PBE+U run on ScCuTe2 in P3m1 finished: CBM effective mass = 0.66 mₑ
DFT-LDA run on HfZrTi2Se8, 2D sheet (remark: doubtful) finished: electronic DOS in a window of about ±0.2 eV centered on the Fermi energy = 0.185 states/eV per atom
DFT-LDA run on ZrCrN2 in P4/mmm, +0.75% biaxial strain in the (001) plane finished: electronic DOS in a window of about ±0.2 eV centered on the Fermi energy = 0.351 states/eV per atom, average vF = 5.827 10⁵ m/s, spin polarization near EF = 21.49 %, highest spin moment of any atom = 2.859 μB, elastic strain energy = 2.301 meV per atom, average in-plane stress (σxx + σyy)/2 (tensile > 0) = 4.601 GPa
DFT (PBE) run on CsCrP2Te7 in C2, uniaxial strain ε = -1% along [100] finished: a = 10.10 Å, unit-cell parameter b = 11.21 Å, lattice parameter c = 7.812 Å, density ρ = 4.293 g/cc, mean nearest-neighbour distance = 2.663 Å, min. Cr–1NN distance = 2.672 Å
DFT (PBEsol) run on gold, uniaxial strain ε = -1.6% along [001] finished: electronic DOS in a window of about ±0.2 eV centered on the Fermi energy = 0.283 states/eV per atom, average vF = 13.38 10⁵ m/s, elastic strain energy = 0.355 meV per atom, stress along the uniaxial loading direction (positive for tension) = -0.505 GPa
DFT-LDA run on Cd4SbB3O10 in Cm, -3% (010) biaxial strain finished: harmonic average of the effective mass of holes over crystal directions = 2.675 mₑ
PET-OMat-S (machine-learned potential) run on TiWAs2 in Imm2 finished: average volume per atom = 17 Å3/atom
DFT-LDA run on simple cubic arsenic finished: average volume per atom = 19 Å3/atom [observed: As (R-3m): volume = 21.52 Å³/atom (299 K, diffraction)]
LAK run on Ta2V2TiC5 in I4/mmm finished: electronic DOS in a window of about ±0.2 eV centered on the Fermi energy = 0.471 states/eV per atom
DFT-LDA run on FeCoPt in C2/m, +2% (100) biaxial strain finished: average volume per atom = 12 Å3/atom
MACE-MPA-0 (machine-learned potential) run on Tl4GeSnF12 in P-3m1 finished: modulus of rigidity (Hill average) = 7.56 GPa, Young's modulus (Voigt–Reuss–Hill average) = 20.62 GPa, C11 = 40.61 GPa, C12 = 25.14 GPa, C13 = 15.83 GPa, C33 = 34.50 GPa
PET-MAD-S 1.6 (machine-learned potential) run on ordered Zr0.5Ti0.5N in P-6m2, -0.75% (0001) biaxial strain finished: lowest zone-centre optic mode frequency (negative when imaginary) = 210.0 cm^-1
HSEsol run on SrPbTiSnO6 in P42/mmc (remark: doubtful: it includes the strain energy of another functional's geometry) finished: E − E(F-43m ordering) = 8.874 meV per atom
DFT (PBEsol) run on wurtzite aluminium phosphide finished: C13 = 45.93 GPa, C33 = 171.9 GPa, C44 = 35.92 GPa, VRH Poisson's ratio = 0.283, estimated Vickers hardness (empirical correlation) = 6.655 GPa, longitudinal wave speed cL in a polycrystal = 7.872 km s⁻¹ [observed: AlP (zincblende, F-43m): Vickers hardness = 9.4 GPa]
DFT-LDA run on GeSi3O8 in C2/m, +1% uniaxial strain along [001] finished: harmonic average of the effective mass of holes over crystal directions = 1.238 mₑ, elastic strain energy = 0.646 meV per atom, stress along the uniaxial loading direction (positive for tension) = 2.887 GPa
DFT (PBEsol) run on C14 ErMg2 finished: magnetic moment = 0.8 μB/atom